Calculated properties

At the DFT-PBEsol level, Hg₅S₃SeTe (space group R3m) shows a volumetric mass density of 7.766 g/cm^3, a mean distance to the closest neighbouring atom of 2.592 Å, a cell length a of 4.283 Å, a unit-cell parameter c of 52.72 Å and an average Hg-site bond length (4 nearest neighbors) of 2.631 Å.

At the DFT-PBEsol level, TiMoAl4 (space group Amm2) (+2% biaxial strain in the (010) plane, other dimensions held) shows a density of states within about 0.2 eV of the Fermi energy of 0.667 states/eV per atom, an E_strained − E_unstrained of 10.41 meV atom⁻¹ and a mean in-plane stress σ∥ (positive = tensile) of 5.497 GPa.

According to DFT (LDA), TaVN2 (space group P3m1) (-2% uniaxial strain along [0001]) has a density of states within about 0.4 eV of the Fermi energy of 0.561 states/eV per atom.

At the EAM (force field) level, Au₂NiAg (space group F4̄3m) (10 GPa) shows a mean atomic volume of 14.7 Å^3/atom.

According to DFT-PBEsol, B1 CsF has a νH of 0.316, a polycrystalline P-wave velocity of 2.920 km s⁻¹, a polycrystalline transverse sound velocity of 1.514 km s⁻¹ and a Debye temperature derived from elastic moduli of 169.4 K. In experiments on CsF (Fm-3m), the Poisson's ratio is 0.323 (NaCl structure, polycrystal, 298 K, Voigt-Reuss-Hill average of single-crystal constants, from single-crystal elastic constants) and the Debye temperature is 245 K.

At the SevenNet-l3i5 (machine-learned potential) level, Na₂HCl (space group R3̄m) shows a wavenumber of the lowest-lying optical phonon at the Brillouin zone centre (negative if imaginary) of 124.0 cm^-1.

According to DFT-PBEsol, Fe₃NiB₄ (space group Imm2) has a mean atomic volume of 7.8 Å^3/atom.

At the r²SCAN+rVV10 level, VOCl3 (space group P42/mnm) (at 1.5 GPa) shows a conduction-band effective mass of 1.44 m_0.

At the LAK level, Ag₂AuSn (space group Pmm2) shows a calculated bandgap of 0.00 eV.

At the PET-MAD-S 1.6 (machine-learned potential) level, Mo5Ge3 (space group I4/mcm) (+1.6% biaxial strain in the (001) plane, other dimensions held) shows an E_strained − E_unstrained of 11.53 meV atom⁻¹ and a mean in-plane stress σ∥ (positive = tensile) of 7.467 GPa.

At the GFN1-xTB (tight binding) level, wurtzite GaAs (space group P63mc) (-1.5% biaxial strain in the (0001) plane) (remark: without LO-TO splitting) shows a maximum zone-center phonon frequency (no LO-TO splitting) of 229 cm^-1. When GaAs (P63mc) is measured, the highest zone-centre phonon is 267 cm⁻¹ (nanostructure, Raman scattering at room temperature).

According to rSCAN, ScAlN₂ (space group P3m1) (4 GPa) has a calculated bandgap of 3.67 eV.

At the DFT-r2SCAN level, Sn₃Ge₅ (space group P3m1) shows a mean atomic volume of 27.4 Å^3/atom.

According to r²SCAN+rVV10, W2SeTe3 (space group P3m1) has a mean atomic volume of 24.3 Å^3/atom.

At the DFT (LDA) level, ScBN2 (space group P-6m2) (on the lattice of AlBN2) shows a density of states within about 0.2 eV of the Fermi energy of 0.435 states/eV per atom and an average Fermi velocity of 2.738 10⁵ m/s.

At the DFT-PBEsol level, a two-dimensional structure of GeSb₂Te₄ (remark: doubtful) shows an ionization potential of 5.07 eV.

At the DFT-PBE level, NbHf₂MoC₄ (space group Cmm2) shows a volumetric mass density of 10.22 g/cm^3, a mean distance to the closest neighbouring atom of 2.236 Å, a cell length a of 5.759 Å, a unit-cell parameter b of 6.214 Å, a unit-cell parameter c of 5.391 Å and an average Hf-site bond length (6 nearest neighbors) of 2.361 Å.

At the DFT-r2SCAN level, Sr₂HfTiO₆ (space group Pmm2) shows a conduction-band effective mass of 1.34 m_0.

At the DFT-PBEsol level, hexagonal ZnSe (-1.5% isotropic strain within the (0001) plane) shows a lattice strain perpendicular to the (0001) planes of 0.932 %.

At the DFT-PBE level, SrCaZrTiO6 (space group P4/n) (-1.2% uniaxial strain along [110]) shows a calculated direct gap Eg,dir of 2.797 eV.

According to DFT-PBE, Sr₂ZrSnO₆ (space group Amm2) (remark: doubtful) has a mean atomic volume of 14.4 Å^3/atom.

According to PBE+D3, NaCuO (space group P4/mmm) has a conduction-band effective mass of 0.55 m_0.

At the PET-OMat-S (machine-learned potential) level, SiGe₂N₄ (space group I4̄2d) (-1% isotropic strain within the (001) plane) shows an E_strained − E_unstrained of 2.026 meV atom⁻¹ and a mean in-plane stress σ∥ (positive = tensile) of -2.910 GPa.

According to DFT-r2SCAN, a two-dimensional structure of ZrSeTe (uniaxial strain εyy = -2%, y in-plane and ⊥ shortest lattice vector) has a density of states within about 0.2 eV of the Fermi energy of 0.236 states/eV per atom.